Calculated properties

Formula	Space group	System	measured	Theory	Remark	Result
Lu2 O4 Sr1	P2/m	-	-	DFT (r2SCAN)	-	V/N 16.2 Å^3/atom
F4 In1 Na1	P21/c	-	-	DFT (r2SCAN)	-	E_f -2.89 eV atom⁻¹
Fe7Ge4O16	P2/m	-	-	r²SCAN+U	-	magnetic moment 1.11 μB per atom
sapphire (Al2O3)	-	-	volume = 8.47 Å³/atom (diffraction)	r²SCAN, at 300 K with vibrations	-	phonon-corrected volume V at 300 K from the r2SCAN meta-GGA 8.59 Å^3/atom
VP2O7	Fdd2	-	-	r²SCAN+U	-	largest local moment 0.72 μB; magnetization 0.00 T; energy advantage of parallel spin alignment over the best alternative arrangement -1 meV per magnetic atom
Ba4MgO5	Cmc21	-	-	DFT (r2SCAN)	-	shear modulus G 20 GPa; tensile modulus 52 GPa
Nd1 P1 S1	Pnma	-	-	G0W0@r²SCAN	4f levels left out	lowest direct QP gap from one-shot GW starting from r2SCAN 1.31 eV; difference between the direct and fundamental band gaps (G0W0 from r2SCAN) 0.28 eV
Hf4 Li2 Mg2 Os3	I4/mmm	no spin	-	DFT (r2SCAN)	-	compression modulus 65 GPa
K2Ni3S2	R-3m	-	-	DFT (r2SCAN)	-	largest local moment 0.66 μB; magnetization 0.00 T; modulus of the electron spin polarization P(E_F) 0.0 %; energy advantage of parallel spin alignment over the best alternative arrangement -10 meV per magnetic atom
LiBaTaO4	I-4	-	-	DFT (r2SCAN)	-	E_f -2.99 eV atom⁻¹
Be1 C1 Mg1	P63/mmc	-	-	r²SCAN+rVV10	-	magnetic moment 0.00 μB per atom
Ag1 Cs1 Te3 Zr1	Cmcm	-	-	DFT (PBE)	-	V/N 34.7 Å^3/atom